Calculated properties

We ran r2SCAN meta-GGA on ordered Mo1.5W0.5N (Pmm2) and found that its volume is 12.0 Å³/atom.

When In2GaAuO6 (P-1) is calculated with HSE06 hybrid DFT (remark: without LO-TO splitting), the highest optical phonon frequency at Γ is 710 cm-1.

We ran DFT (PBEsol) on Ru2CuAl (P4/mmm) and found that its stiffness matrix element C13 is 196.9 GPa, its stiffness matrix element C33 is 301.4 GPa, its stiffness matrix element C44 is 173.2 GPa, its isotropic Poisson ratio (VRH) is 0.297, its longitudinal sound velocity vl (polycrystalline) is 6.310 km/s and its vt (polycrystal) is 3.389 km/s.

When ordered Sc0.25Al0.5Ga0.25N (Pmm2) (keeping the YAl2GaN4 lattice) is calculated with DFT (PBEsol) (remark: without LO-TO splitting), the highest optical phonon frequency at Γ is 658 cm-1.

When Sc3WRu4 intermetallic (P4/mmm) is calculated with HSE06 hybrid DFT, the stiffness matrix element C33 is 321.5 GPa, the stiffness matrix element C44 is 83.74 GPa, the isotropic Poisson ratio (VRH) is 0.276, the longitudinal sound velocity vl (polycrystalline) is 5.639 km/s, the vt (polycrystal) is 3.135 km/s and the ΘD (elastic) is 413.8 K.

When Rb2Cd2H4ClF (I4/mmm) is calculated with PET-MAD-S 1.6 (machine-learned potential), the volume is 17.7 Å³/atom.

We ran DFT (PBEsol) on NaPVO4 (I-4) (keeping the NaBVO4 lattice) and found that its net spin moment is 0.43 Bohr magnetons per atom.

We ran HSE06 hybrid DFT on rubidium magnesium indium bromide (RbMgInBr6) (P312) and found that its calculated minimum direct band gap is 4.043 eV, its Voigt–Reuss–Hill shear modulus is 6.24 GPa, its Young's modulus (Voigt–Reuss–Hill average) is 16.27 GPa, its stiffness matrix element C11 is 31.57 GPa, its stiffness matrix element C12 is 13.50 GPa and its stiffness matrix element C13 is 8.54 GPa.

We ran DFT (PBEsol) on TaTiSiC3 (P3m1) and found that its stiffness matrix element C33 is 353.5 GPa, its stiffness matrix element C44 is 34.07 GPa, its isotropic Poisson ratio (VRH) is 0.350, its longitudinal sound velocity vl (polycrystalline) is 6.564 km/s, its vt (polycrystal) is 3.154 km/s and its ΘD (elastic) is 457.0 K.

We ran B1WC on potassium lithium cadmium sulfide (KLiCdS2) (I-4m2) and found that its calculated minimum direct band gap is 2.888 eV.

We ran DFT (PBEsol) on gadolinium tin oxide (GdSnO) (C2/m) and found that its mass per unit volume is 7.846 g/cc, its mean nearest-neighbor separation is 2.432 Å, its lattice constant a is 6.856 Å, its b is 3.967 Å, its c is 9.369 Å and its lattice angle β of the conventional cell is 104.1 °.

We ran HSE06 hybrid DFT on TiTaNb6 intermetallic (Amm2) and found that its ΔHf is 0.02 eV/atom.

We ran HSE06 hybrid DFT on lutetium silver oxide (LuAgO) (P4/nmm) and found that its DOS within ~0.2 eV of EF is 0.143 states/eV per atom.

We ran HSE06 hybrid DFT on ordered Sc0.4In0.4Ga0.2N (R3m) and found that its calculated minimum direct band gap is 2.946 eV.

We ran DFT (PBEsol) on IrAl intermetallic (P3m1) and found that its ΔHf is -0.39 eV/atom. Experimentally, IrAl (Pm-3m) has a formation enthalpy of -0.9613 eV/atom (powder, direct synthesis calorimetry).

We ran HSE06 hybrid DFT on NbW4Mo intermetallic (C2/m) (-1.5% uniaxial deformation along [010]) and found that its volume is 15.9 Å³/atom.

We ran HLE16 on potassium lithium thorium oxide (K2Li2ThO4) (C2/m) and found that its average electronic part of the relative permittivity is 2.759 and its long-wavelength refractive index n∞ averaged over polarisation directions is 1.661.

We ran HSE06 hybrid DFT on ordered GaP0.2As0.8 (I-4m2) ((001) in-plane biaxial strain of -1.6%) and found that its out-of-plane strain normal to (001) is 1.345 %.

When K2CdSnS4 (C2) (+0.8% uniaxial strain along [010]) is calculated with DFT (PBEsol), the volume is 28.1 Å³/atom.

When vanadium silicide (V2Si) (I4/mcm) is calculated with DFT (PBEsol), the DOS within ~0.2 eV of EF is 1.093 states/eV per atom, the Voigt–Reuss–Hill shear modulus is 106.9 GPa, the Young's modulus (Voigt–Reuss–Hill average) is 272.4 GPa, the stiffness matrix element C11 is 303.2 GPa, the stiffness matrix element C12 is 166.0 GPa and the stiffness matrix element C13 is 132.8 GPa.

We ran PBEsol+SOC on Mg2RuPtCu4 intermetallic (I4/mmm) and found that its DOS within ~0.2 eV of EF is 0.583 states/eV per atom, its largest atomic spin magnetic moment is 0.218 Bohr magnetons and its largest single-atom μ_orb (magnitude) is 0.010 Bohr magnetons.

We ran BLYP on palladium thallium chloride (PdTl2Cl6) (Fm-3m) and found that its ΔHf is -0.90 eV/atom.

We ran r²SCANh on PbCdSe2 (R-3m) (+2% uniaxial strain along [0001], other dimensions held) and found that its calculated electronic band gap is 1.16 eV.

We ran HSE06 hybrid DFT on GdIr2Ga2 intermetallic (I4/mmm) and found that its volume is 17.9 Å³/atom.

When Rb3ClBr2 (Immm) is calculated with HSE12, the maximum zone-centre vibrational frequency of the computational cell is 117.7 cm-1.

When Li7O2Cl3 (I4/mmm) (keeping the Li7O2Br3 lattice) is calculated with r2SCAN meta-GGA (remark: without LO-TO splitting), the highest optical phonon frequency at Γ is 583 cm-1.

When magnesium beryllium telluride (Mg2BeTe3) (Cc) is calculated with HSE06 hybrid DFT, the volume is 29.5 Å³/atom.

We ran DFT (PBEsol) on ordered CuIn0.5Ga0.5O2 (P-6m2) and found that its lowest zone-centre optic mode frequency (negative when imaginary) is 26.71 cm-1, its lattice thermal conductivity (κxx + κyy + κzz)/3 at room temperature is 10.97 W/m-K, its κ_lat ⊥ c at room temperature is 8.736 W/m-K, its κL along the c axis at room temperature is 15.45 W/m-K and its Tr(κL)/3 at room temperature with zero isotopic mass variance is 11.09 W/m-K.

We ran DFT (PBEsol) on K2Na2ZrS3Se (Cm) and found that its lowest zone-centre optic mode frequency (negative when imaginary) is 54.55 cm-1, its average electronic part of the relative permittivity is 3.051 and its long-wavelength refractive index n∞ averaged over polarisation directions is 1.747.

We ran HSE06 hybrid DFT on SnB2O3Cl2 (P31m) (remark: doubtful: it includes the strain energy of another functional's geometry) and found that its ΔHf is -1.59 eV/atom.

When Zr2CN (P6_3/mmc) is calculated with r2SCAN meta-GGA, the phonon-limited basal-plane resistivity at room temperature is 46.15 μΩ cm, the phonon-limited electrical resistivity ρc at room temperature is 37.85 μΩ cm, the electron-phonon coupling strength λ is 0.797 and the mean free path of electrons at room temperature is 3.155 nm.

We ran DFT (PBEsol) on Ba2Cd2P2O (I4/mmm) and found that its DOS within ~0.2 eV of EF is 0.154 states/eV per atom, its Voigt–Reuss–Hill shear modulus is 25.56 GPa, its Young's modulus (Voigt–Reuss–Hill average) is 65.74 GPa, its stiffness matrix element C11 is 102.5 GPa, its stiffness matrix element C12 is 54.62 GPa and its stiffness matrix element C13 is 20.12 GPa.